CoF₃ (I4/m)
functional: r2SCAN+U
computed direct gap E_g^dir: 2.46 eV

vacancy-ordered double perovskite Rb₂HfI₆
functional: HSE06
computed direct gap E_g^dir: 2.96 eV

BaCaAsF (P4/nmm)
functional: HSE06
computed direct gap E_g^dir: 2.42 eV

K₃BeF₅ (Fm3̄m)
functional: HSE06
computed direct gap E_g^dir: 7.69 eV

AsSeI (P3m1)
functional: r2SCAN
computed direct gap E_g^dir: 1.49 eV

RbCa₂InI₆ (P2₁/m)
functional: HSE06
computed direct gap E_g^dir: 4.20 eV

Tl3BiI6 (C2/m)
functional: HSE06
computed direct gap E_g^dir: 1.02 eV

BaAl₂O₄ (P6₃22)
functional: HSE06
computed direct gap E_g^dir: 5.77 eV
experiment: BaAl2O4 (P63): optical gap 6.5 eV (roughly, at 10 K, by ultraviolet excitation spectroscopy, on a powder)

Lu2CI2 (R-3m)
functional: HSE06
computed direct gap E_g^dir: 1.75 eV

MnMo₂O₄ (Fd3̄m)
functional: r2SCAN+U
computed direct gap E_g^dir: 2.74 eV

Ca₃Fe₂O₅I₂ (I4/mmm)
functional: HSE06
computed direct gap E_g^dir: 3.17 eV

Cu₈B₂₄S₁₃ (P1)
functional: r2SCANh
computed direct gap E_g^dir: 1.07 eV
ρ: 3.53 g/cc
energy above the convex hull of competing phases: 45 meV/atom

Sr2MgP2 (Cmc21)
functional: HSE06
computed direct gap E_g^dir: 2.21 eV
ρ: 3.24 g/cc
energy above the convex hull of competing phases: -28 meV/atom

Cu₂Be₃S₄ (P4̄m2)
functional: HSE06
computed direct gap E_g^dir: 3.07 eV

CsAl(CN₂)₂ (I4̄2d)
functional: HSE06
computed direct gap E_g^dir: 5.05 eV

tetragonal LaOCl (P4/nmm)
functional: r2SCAN
computed direct gap E_g^dir: 4.56 eV

ordered AuI₀.₇₅Cl₀.₂₅ (Imm2)
functional: HSE06
computed direct gap E_g^dir: 2.73 eV

NaAuCO3 (P4/mcc)
functional: r2SCAN
computed direct gap E_g^dir: 1.52 eV

Pb₃Nb₄O₁₃ (R3m)
functional: r2SCAN+rVV10
computed direct gap E_g^dir: 3.20 eV

Cs₂Zn₃S₄ (Ibam)
functional: HSE06
computed direct gap E_g^dir: 3.90 eV
ρ: 4.15 g/cc
energy above the convex hull of competing phases: -31 meV/atom
experiment: density 4.22 g/cm³ (Cs2Mn3S4 type, directly measured density)

ZnBe₂CrN₄ (Pc)
functional: HSE06
computed direct gap E_g^dir: 2.14 eV

BaSrCeFeO₆ (I4̄m2)
functional: r2SCAN
computed direct gap E_g^dir: 0.85 eV

TlAgO₂ (R3̄m)
functional: HSE06
computed direct gap E_g^dir: 0.78 eV

orthorhombic CsPbBr₃
functional: HSE06
computed direct gap E_g^dir: 3.83 eV